{"formula": "Co-Pt-Sn compound Co4Pt3Sn", "sg": "P-4m2", "xc": "r2SCAN meta-GGA", "mass density [g/cm^3]": 14.09, "decomposition energy ΔE_d (compound minus competing phases) [meV/atom]": 103, "cohesive energy [eV atom⁻¹]": 5.04, "D(E_F) [per eV per atom]": 0.47}
{"formula": "perovskite MnVO3", "sg": "Pnma", "xc": "r²SCAN+U", "max. AM spin splitting [eV]": 0.07, "average altermagnetic (AM) splitting of opposite-spin bands [eV]": 0.012, "E(lowest non-altermagnetic order) − E(lowest altermagnetic order) [meV per magnetic atom]": 1.9}
{"formula": "VMo3O6", "sg": "R3", "xc": "r2SCAN meta-GGA", "net spin moment [μ_B/atom]": 0.0}
{"formula": "beta-Li3PO4", "sg": "Pmn21", "experimental value": "Li3PO4 (Pnma): optical gap 8.16 eV (single crystal, 293 K, optical absorption edge at K = 100 cm-1)", "xc": "HSE06 hybrid DFT", "calculated E_g (direct) [eV]": 8.12}
{"formula": "La7Se8", "sg": "Fm-3m", "xc": "r2SCAN meta-GGA", "cell volume per atom [Å³/atom]": 30}
{"formula": "calcium beryllium fluoride (CaBeF4)", "sg": "I41/amd", "xc": "PBE0", "calculated E_g (direct) [eV]": 11.05, "mass density [g/cm^3]": 2.85}
{"formula": "PbBiO2F", "sg": "P-1", "xc": "r2SCAN meta-GGA", "formation energy from the elements [eV atom⁻¹]": -1.7}
{"formula": "lithium lanthanum bismuth iodide (LiLa2BiI6)", "sg": "Cm", "xc": "r²SCAN+D4", "cell volume per atom [Å³/atom]": 40}